Simulation summary

With DFT-r2SCAN, we obtain for Fe4CoNi15 [P4/mmm] (-1% uniaxial strain along [110]) a V/N of 10.8 Å^3/atom.
Calculations on CAl4Br6O [R3m] with rVV10 yield a lowest zone-centre optic mode frequency (negative when imaginary) of -82.01 cm^-1.
Calculations on Co6N [P-31m] (no spin) with vdW-DF-C09 yield a density of states N(E) averaged over approximately E_F ± 0.2 eV of 2.439 states/eV per atom.
Calculations on Hf11Ru [Immm] (-3.6% biaxial strain in the (010) plane) with MACE-MPA-0 (machine-learned potential) yield a ΔE vs. the undeformed cell of 16.45 meV/atom and an average in-plane normal stress (+ tensile, − compressive) of -3.160 GPa.
With DFT-HSE06, we obtain for BaSnO3 [P21/m] a crystallographic density D_x of 4.765 g/cm^3, an avg. NN distance r_NN of 2.081 angstrom, an a of 5.858 angstrom, a b lattice parameter of 5.612 angstrom, a lattice constant c of 6.701 angstrom and a β angle of the conventional unit cell of 105.9 deg. Experiment gives BaSnO3 (Pm-3m) a density of 7.23 g/cm³ (calculated from lattice parameter).
Calculations on P2Te2S [R-3m] with rev-vdW-DF2 yield a V/N of 23.2 Å^3/atom.
Calculations on MoPdS4 [P21/c] with DFT-r2SCAN yield a density of states N(E) averaged over approximately E_F ± 0.4 eV of 0.548 states/eV per atom, a polycrystalline shear modulus in the Voigt-Reuss-Hill approximation of 61.77 GPa, a Young's modulus (Voigt–Reuss–Hill average) of 158.0 GPa, a Poisson's ratio (Hill) of 0.279, an aggregate compressional wave velocity V_P of 6.073 km/s and an isotropic aggregate V_S of 3.362 km/s.
Calculations on Ti5WMn4 [P4/mmm] with DFT-PBEsol yield a V/N of 13.3 Å^3/atom.
With PBEsol+D3(BJ), we obtain for UIr2 [Fd-3m] an incompressibility of 279 GPa.
With DFT-PBEsol, we obtain for EuAgTeF [P4/nmm] an incompressibility of 58 GPa.
With DFT-PBEsol, we obtain for GeO2 [Pbca] a strong-absorption onset (α = 10 μm⁻¹) of 4.318 eV, a power reflection coefficient at 589 nm of 13.73 %, a refractive index at 589 nm of 2.178, an extinction coefficient at 589 nm of 0.004, a refractive index at 193 nm of 2.388 and an extinction coefficient at 193 nm of 0.610. Experiment gives GeO2 (amorphous) a refractive index of 1.607 (at 589 nm).
With DFT-r2SCAN, we obtain for YRh2P2 [P4/nmm] (-2% uniaxial strain along [001]) an a of 4.130 angstrom, a lattice constant c of 9.266 angstrom, a crystallographic density D_x of 7.495 g/cm^3, an avg. NN distance r_NN of 2.480 angstrom, a shortest P nearest-neighbour distance of 2.308 angstrom and a longest P bond length in the first coordination shell of 2.432 angstrom.
With PET-OMat-S (machine-learned potential), we obtain for Os4Pd5 [I4/mmm] a polycrystalline shear modulus in the Voigt-Reuss-Hill approximation of 109.5 GPa, a Young's modulus (Voigt–Reuss–Hill average) of 283.5 GPa, a C11 of 361.1 GPa, a C12 of 135.2 GPa, a C13 of 183.2 GPa and a C33 of 350.0 GPa.
Calculations on Nb5Al2C2N [R-3m] with PET-OMat-S (machine-learned potential) yield a V/N of 14.0 Å^3/atom.
With DFT-PBEsol, we obtain for GeSnSTe [R3m] (remark: doubtful: the gap is so narrow that the bands may be inverted) an average electron effective mass of 0.11 m_0.
With DFT-PBEsol, we obtain for Mn2Pd5Si [Pbam] (on the lattice of Mn2Ni5Si) a density of states N(E) averaged over approximately E_F ± 0.4 eV of 0.566 states/eV per atom, a spin polarization near the Fermi level of -31.71 % and a maximum local spin moment of 3.492 μB.
With TM, we obtain for Ti6GaSi [P-6m2] a V/N of 15.7 Å^3/atom.
Calculations on Hf3S5Te [P31m] with PET-MAD-S 1.6+D3(BJ) (machine-learned potential) yield an incompressibility of 32 GPa.
With DFT-r2SCAN, we obtain for NbWGe2Si2 [C2/m] (at 10 GPa) a density of states N(E) averaged over approximately E_F ± 0.2 eV of 0.232 states/eV per atom.
Calculations on TeBr [P-1] with r2SCAN+D3(BJ) yield a hole conductivity effective mass (directional harmonic mean) of 1.613 m_0.
With PBEsol+SOC, we obtain for ZrPd2Sb [P63/mmc] (on the lattice of ZrNi2Sb) a density of states N(E) averaged over approximately E_F ± 0.2 eV of 0.535 states/eV per atom.
Calculations on Cr4InGa [P4/nmm] with PET-OMat-S (machine-learned potential) yield a polycrystalline shear modulus in the Voigt-Reuss-Hill approximation of 77.34 GPa, a Young's modulus (Voigt–Reuss–Hill average) of 190.1 GPa, a C11 of 221.7 GPa, a C12 of 74.78 GPa, a C13 of 79.32 GPa and a C33 of 154.8 GPa.
Calculations on TaAs2 [C2/m] (+3% uniaxial strain along [010], other dimensions held) with DFT-HSE06 yield a computed electronic band gap of 0.00 eV.
With optB88-vdW, we obtain for TaIr [P4/nmm] a density of states N(E) averaged over approximately E_F ± 0.2 eV of 0.855 states/eV per atom and an average Fermi velocity of 4.319 10⁵ m/s.
Calculations on Ta3V3N10 [Amm2] (+0.5% biaxial strain in the (001) plane) with DFT-PBEsol yield a computed minimum direct energy gap of 0.523 eV.
Calculations on Er2SbSe [R-3m] (on the lattice of Sc2SbSe) with BEEF-vdW yield a net magnetic moment μ of 1.24 μB per atom.
With mBJ, we obtain for MgGeO3 ilmenite (-1% uniaxial strain along [1-100]) a computed electronic band gap of 6.20 eV. Measurements on unstrained MgGeO3 (Pbca) find an optical gap of 5.68 eV (polycrystal, 295 K, diffuse reflectance).
With DFT-HSE06, we obtain for InSeO3H [P-1] a computed electronic band gap of 3.56 eV.
Calculations on B20 CrGe [P213] (-2% biaxial strain in the (001) plane) with rSCAN yield a density of states N(E) averaged over approximately E_F ± 0.2 eV of 0.612 states/eV per atom, a spin polarization near the Fermi level of -11.42 % and a maximum local spin moment of 1.980 μB.
With TM, we obtain for MnRhCoSi [F-43m] (-2% biaxial strain in the (001) plane) a density of states N(E) averaged over approximately E_F ± 0.2 eV of 0.257 states/eV per atom, an average Fermi velocity of 6.087 10⁵ m/s, a spin polarization near the Fermi level of 99.81 % and a maximum local spin moment of 3.298 μB.
Calculations on SnTe [P63/mmc] (started as wurtzite) with DFT-r2SCAN yield a strong-absorption onset (α = 10 μm⁻¹) of 0.890 eV, a power reflection coefficient at 589 nm of 46.03 %, a refractive index at 589 nm of 3.307, an extinction coefficient at 589 nm of 2.441, a refractive index at 193 nm of 0.989 and an extinction coefficient at 193 nm of 1.511. Measurements on SnTe (Fm-3m) find a refractive index of 6.5.
Calculations on AgNiI4 [C2] with DFT-r2SCAN (remark: doubtful: it includes the strain energy of another functional's geometry) yield a formation energy of -0.32 eV atom⁻¹.